formula & space group & case & observed & functional & remark & result \\
\hline
ReFe2Al3 & P2/m & - & - & GGA-PBEsol & - & net magnetization 0.16 μB/atom \\
ZrVS$_{4}$(010) surface & Pc & 18.1 Å slab & - & HSE03 & - & ionization potential (IP) 5.67 eV \\
CuAg$_{5}$As$_{2}$S$_{8}$ & C2 & - & - & GGA-PBEsol & - & V/N 21.1 Å³/atom \\
InGa$_{3}$PAs$_{3}$ & Pmm2 & - & - & r²SCAN & - & cell length a 4.046 angstrom; length of lattice vector b 8.080 angstrom; unit-cell parameter c 5.738 angstrom \\
Gd$_{3}$AlO$_{6}$ & Cmc2$_{1}$ & neutral Gd monovacancy (VGd) (site 2 of 2), supercell size: 40 atoms & - & GGA-PBEsol & - & mean outward relaxation of the nearest neighbours around the defect 0.188 angstrom; largest displacement of a host atom 0.235 angstrom \\
Ti$_{5}$Ge(010) surface & Cmmm & 19.1 Å slab & - & WC & doubtful: it includes the strain energy of another functional's geometry & surface energy γ 2.11 J/m^2 \\
BaAgBiSe$_{3}$(010) surface & P2$_{1}$/m & 8.5 Å slab & - & r2SCAN+D3(BJ)+SOC & doubtful: it includes the strain energy of another functional's geometry & surface energy γ 0.59 J/m^2 \\
Hg$_{2}$Zn$_{4}$S$_{5}$Se & P3m1 & neutral Zn monovacancy (VZn) (site 2 of 4), supercell size: 36 atoms & - & r²SCAN & - & mean outward relaxation of the nearest neighbours around the defect -0.144 angstrom; largest displacement of a host atom 0.240 angstrom \\
MgPdGa & I4mm & - & - & SCAN+rVV10 & - & electronic density of states near the Fermi level (within about 0.4 eV) 0.272 states/eV per atom \\
UAsS & P4/nmm & - & saturation moment per atom = 0.39 μB (4.2 K, spontaneous moment from easy-axis magnetisation) & HSE & - & net magnetization 0.89 μB/atom \\
Hf$_{6}$PtP$_{2}$(10-10) surface & P-62m & 6.3 Å slab & - & GGA-PBEsol & - & vacuum work function 4.03 eV \\
BaAuAgGe$_{2}$ & I-4m2 & - & - & GGA-PBEsol & - & electronic density of states near the Fermi level (within about 0.2 eV) 0.355 states/eV per atom; shear modulus (VRH average) 35.64 GPa; Young's modulus (Voigt–Reuss–Hill average) 91.81 GPa; c$_{11}$ 126.5 GPa; c$_{12}$ 31.16 GPa; c$_{13}$ 55.75 GPa \\
Hf$_{2}$ZrTi$_{2}$S$_{10}$ & P-3m1 & neutral Ti monovacancy (VTi), relative to the pure elements, supercell of 45 atoms & - & r2SCAN+rVV10+SOC & doubtful: it includes the strain energy of another functional's geometry & ΔE$_{f}$ 5.97 eV \\
Ru$_{2}$Co(11-20) surface & P-6m2 & 7.9 Å slab & - & HSEsol & - & net magnetization 1.19 μB/atom \\
Hf$_{3}$ZrS$_{5}$Te$_{3}$ & Pm & neutral S monovacancy (VS) (site 2 of 5), supercell size: 24 atoms & - & r2SCAN+D3(BJ) & doubtful: the moment doesn't fit the electron count, so bands are partly filled on this k-mesh & total spin moment per cell 1.728 μ_B; maximum spin magnetic moment on a single atom 0.262 μ_B \\
Ga4GeSb2Te & I-42m & (100) surface, 15.1 Å film & - & N12 & doubtful: it includes the strain energy of another functional's geometry & surface energy γ 0.67 J/m^2 \\
Sc$_{3}$RhAu$_{2}$ & P4/mmm & neutral Sc monovacancy (VSc) (next to 4 Au, 4 Rh and 6 Sc), relative to the pure elements, supercell of 24 atoms & - & r²SCAN & - & ΔE$_{f}$ 2.88 eV \\
SrNiH$_{6}$(11-20) surface & R-3m & 11.6 Å slab & - & HSE & - & film thickness t from the outermost nuclear positions 11.46 angstrom; shortest interatomic distance 1.477 angstrom \\
ErSCl & Pmmn & - & - & TM & - & maximum spin magnetic moment on a single atom 2.862 μ_B \\
RbBe$_{2}$F$_{5}$ & C2 & - & - & GGA-PBEsol & - & ε(0) 5.1 \\
A15 triniobium germanide & - & Sc substitutional on Nb (ScNb), 8.33% Sc-doped & - & r²SCAN & - & cell length a 5.170 angstrom; ⟨d⟩ from the doped site to its 14 NNs 3.028 angstrom; per-atom volume change ΔV/V$_{0}$ 1.306 % \\
MgGdAg & P31m & - & - & HSE & not the ground state & electronic density of states near the Fermi level (within about 0.4 eV) 0.603 states/eV per atom; degree of spin polarisation around E$_{F}$ 7.18 %; maximum spin magnetic moment on a single atom 7.401 μ_B \\
SrPt$_{3}$Si$_{2}$ & P6$_{3}$/mmc & neutral O at an interstitial site ($\mathrm{O_{i}}$), supercell size: 36 atoms & - & HSE & doubtful & electronic density of states near the Fermi level (within about 0.4 eV) 0.367 states/eV per atom \\
Ce$_{2}$SeF$_{4}$ & R-3m & - & - & HSE & doubtful: it includes the strain energy of another functional's geometry & ΔE$_{f}$ -3.72 eV/atom \\
YbMn$_{2}$Ge$_{2}$(100) surface & I4/mmm & 7.8 Å slab & - & PBEsol+SOC & - & vacuum work function 4.06 eV \\
CdZnSeTe & Pmm2 & In substitutional on Cd (InCd), 12.5% In-doped & - & GGA-PBEsol & - & calculated maximum gap around the Fermi energy 0.343 eV; calculated HOMO-LUMO gap 0.000 eV \\
Au$_{3}$Cu(001) surface & Pmmn & 9.8 Å slab & - & r²SCAN & - & mean nearest-neighbour (NN) spacing 2.765 angstrom; film thickness t from the outermost nuclear positions 7.904 angstrom; shortest interatomic distance 2.756 angstrom \\
Fe$_{2}$PtNi(100) surface & I-4m2 & 3.7 Å slab & - & PET-OMat-S (machine-learned potential) & - & surface energy γ 2.16 J/m^2 \\
KReBr$_{6}$ & R-3 & Mn substitutional on Re (MnRe), site fraction 1/4 & - & BLYP & doubtful: the average over energy may be far from the value at the Fermi level itself, and can even change the other way & electronic density of states near the Fermi level (within about 0.4 eV) 0.583 states/eV per atom; degree of spin polarisation around E$_{F}$ 50.01 % \\
Hf$_{4}$ZrS$_{5}$Se$_{5}$ & Cm & P substitutional on Se (PSe) (site 5 of 5), site fraction 1/10 & - & HSE06+D3(BJ) & - & ΔE$_{sub}$ 2.61 eV \\
calcium molybdenum oxide(110) surface & I4$_{1}$/amd & 5.2 Å slab & - & r2SCAN+rVV10 & - & surface energy γ 0.69 J/m^2 \\
Y$_{3}$Sc$_{4}$AlN$_{8}$ & P2 & neutral N monovacancy (VN) (next to 1 Al, 2 Sc and 3 Y), relative to the pure elements, supercell of 32 atoms & - & r²SCAN & doubtful & ΔE$_{f}$ 3.67 eV \\